[HSE06+D3(BJ)] 1T-TaS2, +1.2% [11-20] uniaxial strain: lowest optical phonon at the zone centre (negative if imaginary) = 236.3 cm⁻¹
[PBEsol] ordered In0.6Al0.4As0.2Sb0.8 (space group R3m, No. 160), (0001)-plane biaxial strain: -1%: volume = 30.6 Å³/atom
[LDA] PtIrScMg (space group P4mm, No. 99): formation energy = -0.92 eV/atom
[PET-OMat-S (machine-learned potential)] SnMgLi2Te4 (space group P2/m, No. 10) (remark: without LO-TO splitting): highest zone-center phonon = 231 cm-1
[LDA] In2CoSc3 (space group P4/mmm, No. 123): volume = 18.5 Å³/atom
[r2SCAN] Al2GaBN4 (space group I-4, No. 82), at 9 gigapascals: change in volume = -3.447 %
[rMS-RPBEl] Ir2Si (space group P-62m): formation energy = -0.28 eV/atom
[PBEsol] MgCu2SiS4 (space group I-42m, No. 121): computed band gap = 1.67 eV [experiment: MgCu2SiS4 (Pmn21): band gap = 3.2 eV (powder, UV/Vis/NIR diffuse reflectance)]
[HSE06] Y2Ag3 (space group I4/mmm): formation energy = -0.33 eV/atom
[r2SCAN] ordered Ge0.25Si0.75 (space group P-4m2, No. 115): lattice constant a = 3.884 Å, lattice constant c = 5.486 Å, density = 3.148 g/cm³, mean distance to the nearest neighbour = 2.369 Å, shortest distance from Ge to its first shell of neighbours = 2.394 Å, longest distance from Ge to its first shell of neighbours = 2.394 Å
[rVV10] V3WS8 (space group P-6m2, No. 187), same cell size and shape as WMo3S8: magnetic moment = 0.22 μB/atom
[PBEsol] Pd2YLa (space group Pm, No. 6): lattice constant a = 3.760 Å, lattice constant b = 4.598 Å, lattice constant c = 5.641 Å, density = 7.957 g/cm³, mean distance to the nearest neighbour = 2.938 Å, mean distance from Y to its 7 nearest neighbours = 3.004 Å
[LDA] PdLaMgSi2 (space group I-4m2, No. 119): formation energy = -0.81 eV/atom
[HSE06] Ag2Au (space group C2/m, No. 12), under biaxial strain of -2.25% in the (001) plane, other dimensions fixed: density of states within about 0.2 eV of the Fermi level = 0.218 states/eV per atom, energy relative to the unstrained cell = 14.37 meV/atom, mean in-plane stress, positive in tension = -6.215 GPa
[SevenNet-0 (machine-learned potential)] KGeO3 (space group P4mm): lowest optical phonon at the zone centre (negative if imaginary) = 104.4 cm⁻¹
[PET-MAD-S 1.6 (machine-learned potential)] LuScGa4S8 (space group C2/m): volume = 20.7 Å³/atom
[rev-vdW-DF2] Be2Si2BiSb3 (space group C2) (remark: doubtful: it includes the strain energy of another functional's geometry): formation energy = 0.16 eV/atom
[HSE06] SnGe2C2 (space group Imm2): volume = 16.0 Å³/atom
[HSE06] ordered ZrS0.5SeTe0.5 (space group P3m1, No. 156): computed band gap = 0.00 eV
[PET-OMat-S (machine-learned potential)] VCu2MgTe4 (space group I-42m, No. 121): volume = 28.6 Å³/atom
[HISS] Rh3BaGe2 (space group P6/mmm, No. 191): computed band gap = 0.00 eV
[AM05] cubic CaCsBr3, +1% [001] uniaxial strain: volume = 37.5 Å³/atom
[vdW-DF-cx] CuZn2 (space group P4/nmm, No. 129): density of states within about 0.2 eV of the Fermi level = 0.215 states/eV per atom
[PBEsol] Ni2SiO4 spinel, (110)-plane biaxial strain: +0.8%: magnetic moment = 0.57 μB/atom